DFT results

- VP (P-6m2): r2SCAN+rVV10 mean atomic volume 13.2 Å3/atom; vs measured: VP (P63/mmc): volume 13.62 Å³/atom (diffraction)
- zinc-blende ZnSe (F-43m), +2.25% uniaxial strain along [110], other dimensions held: DFT-PBEsol (remark: without LO-TO splitting) highest phonon wavenumber at q = 0 (without LO–TO splitting) 204 1/cm; vs measured: unstrained ZnSe (zinc blende, F-43m): highest zone-centre phonon 205 cm⁻¹ (powder, 300 K, Raman scattering)
- Sc2Ti2O7 (C2/m): DFT-r2SCAN theoretical density 3.409 g cm⁻³, mean nearest-neighbour (NN) spacing 1.876 angstrom, unit cell dimension a 6.374 angstrom, unit-cell edge length b 8.923 angstrom, unit-cell parameter c 5.182 angstrom, cell angle beta (conventional cell) 100.3 degrees
- CaMgGe (P4/nmm): optPBE-vdW formation energy per atom -0.60 eV/atom
- HgZn2CdSSe3 (Cm), +1.5% biaxial strain in the (001) plane, other dimensions held: DFT-PBEsol ΔE vs. the undeformed cell 4.380 meV/atom, average in-plane stress (tensile positive) 1.863 GPa
- ordered CaTe0.2Se0.8 (Immm): DFT-r2SCAN lowest optical-branch frequency at the BZ center (negative for an imaginary mode) 70.00 1/cm, mean high-frequency relative permittivity 5.267, mean long-wavelength refractive index 2.295
- CaMgZn (I4mm), in the CaMgCu lattice: DFT-PBEsol e-ph resistivity at room temperature (I ∥ ab) 14.45 μΩ cm, 300 K lattice-scattering resistivity along c 13.26 μΩ cm, EPC constant λ 0.365, electron mean free path at room temperature 9.351 nm
- MgAgInGa (Cm): DFT-r2SCAN mean atomic volume 20.9 Å3/atom
- MgCd2HgS4 (P3m1): HISS+SOC mean atomic volume 24.5 Å3/atom
- Au2As (Immm): DFT-HSE06 calculated VBM–CBM gap 0.00 eV
- Zr3NbGa2C2 (P3m1): PET-OMat-S (machine-learned potential) elastic modulus C44 87.90 GPa, Poisson's ratio from the Hill-averaged bulk and shear moduli 0.234, longitudinal wave velocity of the polycrystalline aggregate 5.984 km s⁻¹, transverse sound velocity v_t of the polycrystalline aggregate 3.526 km s⁻¹, θ_D from elastic constants 457.5 K
- Sc3GaN (P63/mmc): r2SCAN+D3(BJ) mean atomic volume 16.9 Å3/atom
- Ba2AuIn3 (Cm), +1.5% biaxial strain in the (001) plane: DFT-r2SCAN distance from indium to the furthest atom in its first coordination sphere 3.263 angstrom, out-of-plane strain normal to (001) -1.260 %
- Mo4AlC2As (P-6m2), on the lattice of Nb4AlC2As: MS2 DOS near E_F (about ±0.2 eV) 0.673 states/eV per atom
- YCu2GeAs (I4mm): DFT-PBEsol formation energy per atom -0.54 eV/atom
- NbTe2Cl2 (C2/m): optB88-vdW formation energy per atom -0.89 eV/atom